Calculated properties

Q: What does SCAN give for YSc$_{3}$InN$_{5}$ [Imm2, #44]?
A: The calculated band gap is 1.1 eV.

Q: What does optB88-vdW give for tetragonal Hf1 O6 Ru1 Sr2 [P4/mmm] (-1.5% biaxial strain in the (110) plane)?
A: The density of states within about 0.2 eV of the Fermi energy is 0.413 states/eV per atom, the spin polarization near the Fermi level is -1.73 % and the maximum site-projected spin moment is 0.537 μ_B.

Q: What does PBEsol give for Zr2HfTiO8 [Immm] (+0.8% biaxial strain in the (001) plane)?
A: The maximum first-shell bond length around zirconium is 2.104 Å and the strain component in the direction normal to (001) is -0.284 %.

Task: estimate the PBE result for ScAlN$_{2}$ [P3m1, #156].
Answer: volume per atom 13 A^3/atom

Q: What does LDA give for HgGa$_{5}$ [P-6m2, #187]?
A: The volume per atom is 18 A^3/atom.

Q: What does PET-MAD-S 1.6 (machine-learned potential) give for MgZnAsCl [P3m1, #156] (remark: without LO-TO splitting)?
A: The highest optical phonon frequency at Γ is 325 cm-1.

Task: estimate the PBE+D3(BJ) result for HfZrS$_{2}$Se$_{2}$ [P-3m1, #164] (remark: without LO-TO splitting).
Answer: highest optical phonon frequency at Γ 317 cm-1

Q: What does PBE+D3(BJ) give for MoReSe$_{4}$ [P-6m2, #187]?
A: The volume per atom is 19 A^3/atom.

Task: estimate the MACE-MPA-0 (machine-learned potential) result for zinc-blende GaAs [F-43m] (-2% biaxial strain in the (001) plane).
Answer: lowest zone-center optical phonon frequency (negative if imaginary) 251.4 cm-1

Task: estimate the r2SCAN result for Ge$_{7}$Sn [Amm2, #38].
Answer: ρ$_{calc}$ 5.345 g/cm3, average nearest-neighbor distance 2.482 Å, cell length a 4.095 Å, unit cell dimension b 8.200 Å, lattice parameter c 11.61 Å and avg. NN distance at the Sn site (4 neighbors) 2.586 Å

Q: What does PBEsol give for Ti$_{2}$HfCN$_{2}$ [Imm2, #44]?
A: The cell length a is 3.080 Å, the unit cell dimension b is 4.332 Å, the lattice parameter c is 9.252 Å, the ρ$_{calc}$ is 8.453 g/cm3, the average nearest-neighbor distance is 2.135 Å and the shortest Ti–neighbor distance in the first coordination shell is 2.111 Å.

Task: estimate the PET-OMat-S (machine-learned potential) result for Nb$_{2}$WRuO$_{8}$ [Cmm2, #35].
Answer: Hill shear modulus 87.53 GPa and VRH-averaged elastic modulus E 230.6 GPa

Q: What does vdW-DF-C09 give for WMo$_{3}$S$_{7}$Se [P3m1, #156] (+2% biaxial strain parallel to (0001)) (remark: doubtful: the gap is so narrow that the bands may be inverted)?
A: The CBM effective mass is 0.61 m₀.

Task: estimate the r2SCAN result for InB$_{2}$N$_{3}$ [Cmc2$_{1}$, #36] (+1.5% biaxial (100) strain at constant perpendicular cell length).
Answer: strain energy 8.828 meV/atom and avg. in-plane stress (+ = tension) 10.85 GPa

Task: estimate the PBE+D3 result for BiSb3SeTe5 [Cm] (-1.5% biaxial strain in the (100) plane).
Answer: volume per atom 32 A^3/atom

Q: What does r2SCAN give for alpha-CdIn$_{2}$Se$_{4}$ (+1% biaxial (001) strain at constant perpendicular cell length)?
A: The strain energy is 1.269 meV/atom and the avg. in-plane stress (+ = tension) is 0.780 GPa.

Measurements on FeP (Pna21) find a volume of 11.65 Å³/atom (diffraction).
Q: What does PBEsol give for FeP [P6$_{3}$/mmc, #194]?
A: The volume per atom is 12 A^3/atom.

Q: What does MACE-MPA-0 (machine-learned potential) give for MgSnN$_{2}$ [P3m1, #156] (constrained to the MgGeN$_{2}$ lattice)?
A: The bulk modulus is 246 GPa.

Q: What does PBEsol give for CaHfPd$_{10}$ [P6/mmm, #191]?
A: The density of states within about 0.4 eV of the Fermi energy is 0.753 states/eV per atom.

Task: estimate the r2SCAN result for Ba$_{2}$FeNbO$_{6}$ [P4/mmm, #123] (ferromagnetic (001) planes stacked antiferromagnetically).
Answer: calculated band gap 0.0 eV

Task: estimate the PBEsol result for Nb2C [Pnma] (+2.25% biaxial strain in the (001) plane, other dimensions held).
Answer: average nearest-neighbor distance 2.188 Å, shortest C–neighbor distance in the first coordination shell 2.188 Å and maximum first-shell bond length around carbon 2.257 Å

Measurements on Sn (I41/amd) find a shear modulus of 20 GPa and a Young's modulus of 44.3 GPa (298 K, commercially pure).
Q: What does PBE+D3 give for bct Sn [I4/mmm, #139]?
A: The density of states within about 0.2 eV of the Fermi energy is 0.523 states/eV per atom, the ⟨v$_{F}$⟩ is 15.31 10⁵ m/s, the Hill shear modulus is 7.00 GPa, the VRH-averaged elastic modulus E is 20.00 GPa, the elastic stiffness coefficient c$_{11}$ is 59.44 GPa and the elastic stiffness coefficient c$_{12}$ is 41.83 GPa.

Q: What does r2SCAN give for Ni$_{4}$Si$_{3}$Ge [Pm, #6]?
A: The density of states within about 0.2 eV of the Fermi energy is 0.277 states/eV per atom.

Task: estimate the LDA result for SnCdO$_{2}$ [Cmc2$_{1}$, #36] (constrained to the SnGeO$_{2}$ lattice).
Answer: calculated band gap 0.0 eV